Crystal  Symmetry  Theory  Result  experiment
Li2GeO3  C2/c  r2SCAN meta-GGA  average volume per atom 8.4 A^3/atom  Li2GeO3 (Cmc21): volume 10.66 Å³/atom (diffraction)
HgP2  Pna21  HSE06 with spin-orbit coupling  calculated band-gap energy 1.92 eV  -